Simulation summary

GGA-PBE predicts that Sc6InSnC2 in Fm-3m (-1% uniaxial strain along [110]) has a calculated density of 4.721 g/cc, a mean nearest-neighbor separation of 2.445 Å, a minimum first-shell distance around Sc of 2.259 Å, a maximum first-shell bond length around scandium of 2.271 Å and a mean transverse strain ε_trans of 0.184 %.

GGA-PBE gives Ag2BiNbO6 in R-3 a calculated density of 7.743 g/cc, a mean nearest-neighbor separation of 2.084 Å and a unit-cell edge length a of 5.660 Å.

r²SCAN gives Al5B2N7 in R3m a calculated density of 3.291 g/cc, a mean nearest-neighbor separation of 1.744 Å, a unit-cell edge length a of 2.964 Å, a c-axis length of 50.63 Å and an average nearest-neighbor distance at the 4-coordinate Al site of 1.850 Å.

GGA-PBEsol gives WMoNbO9 in P4mm a calculated density of 5.027 g/cc, a mean nearest-neighbor separation of 1.859 Å, a unit-cell edge length a of 3.811 Å, a c-axis length of 11.75 Å and an average nearest-neighbor distance at the 6-coordinate Nb site of 1.972 Å.

rVV10 predicts that monoclinic iron phosphorus trisulfide in C2/m (remark: not the ground state) has a calculated density of 3.105 g/cc, a mean nearest-neighbor separation of 2.134 Å, a unit-cell edge length a of 5.929 Å, a b of 10.44 Å, a c-axis length of 6.623 Å and a conventional unit-cell parameter β of 107.2 degrees. Experiment gives it a density of 3.1 g/cm³ (X-ray density, X-ray diffraction) and a = 5.958, b = 10.31, c = 6.73 Å (powder X-ray diffraction, on the paper's own axes).

GGA-PBEsol predicts that trigonal Sc2YN3 in P-3m1 has a calculated density of 5.008 g/cc, a mean nearest-neighbor separation of 2.287 Å, a unit-cell edge length a of 3.256 Å, a c-axis length of 7.975 Å and an average nearest-neighbor distance at the 6-coordinate Y site of 2.366 Å.

r2SCAN+D3(BJ) predicts that trigonal ordered Ta0.5Nb0.5SSe in P3m1 has a calculated density of 6.580 g/cc, a mean nearest-neighbor separation of 2.522 Å, a unit-cell edge length a of 3.390 Å, a c-axis length of 25.15 Å and an average nearest-neighbor distance at the 6-coordinate Nb site of 2.509 Å.

GGA-PBE gives tetragonal ordered Ba0.5Sr0.5PbO3 in P4/mmm a calculated density of 7.588 g/cc, a mean nearest-neighbor separation of 2.329 Å, a unit-cell edge length a of 4.317 Å, a c-axis length of 8.633 Å and an average nearest-neighbor distance at the 6-coordinate Pb site of 2.159 Å.

GGA-PBE predicts that KNbO3 in Pm-3m has a calculated density of 4.582 g/cc, a mean nearest-neighbor separation of 2.180 Å, a unit-cell edge length a of 4.026 Å and an average nearest-neighbor distance at the 3-coordinate K site of 2.847 Å. When it is measured, the density is 4.634 g/cm³ (cubic perovskite, calculated from crystal structure) and a = 4.007 Å (cubic perovskite).

GGA-PBE gives K2AuNbO4 in P-6m2 a calculated density of 5.028 g/cc, a mean nearest-neighbor separation of 2.146 Å, a unit-cell edge length a of 3.706 Å, a c-axis length of 12.00 Å and an average nearest-neighbor distance at the 3-coordinate K site of 2.572 Å.

GGA-PBE gives BeZn5S5Te in P3m1 a calculated density of 4.189 g/cc, a mean nearest-neighbor separation of 2.320 Å, a unit-cell edge length a of 3.877 Å, a c-axis length of 19.00 Å and an average nearest-neighbor distance at the 4-coordinate Be site of 2.337 Å.

GGA-PBE predicts that cubic zirconium silicate in F-43m has a calculated density of 2.135 g/cc and a mean nearest-neighbor separation of 1.695 Å. Measurements on ZrSiO4 (α, I41/amd) find a density of 4.7 g/cm³.

GGA-PBEsol gives tetragonal ordered CdS0.5Se0.5 in P4/mmm a calculated density of 6.600 g/cc, a mean nearest-neighbor separation of 2.764 Å, a unit-cell edge length a of 3.909 Å, a c-axis length of 5.531 Å and an average nearest-neighbor distance at the 6-coordinate Cd site of 2.764 Å.

r²SCAN predicts that monoclinic ZrSi2CGe2 in Cm has a calculated density of 4.691 g/cc, a mean nearest-neighbor separation of 2.106 Å, a unit-cell edge length a of 13.22 Å, a b of 3.095 Å, a c-axis length of 5.800 Å and a conventional unit-cell parameter β of 114.7 degrees.

GGA-PBE predicts that V in Im-3m has a calculated density of 6.249 g/cc, a mean nearest-neighbor separation of 2.600 Å, a unit-cell edge length a of 3.003 Å and an average nearest-neighbor distance at the 8-coordinate V site of 2.600 Å. In the lab, it shows a density of 6100 kg/m³ (at STP) and a = 3.04 Å (bcc, 298 K).

GGA-PBE predicts that Hf2SnSe6 in Immm has a calculated density of 7.130 g/cc, a mean nearest-neighbor separation of 2.795 Å, a unit-cell edge length a of 4.869 Å, a b of 6.812 Å, a c-axis length of 13.33 Å and an average nearest-neighbor distance at the 8-coordinate Sn site of 3.036 Å.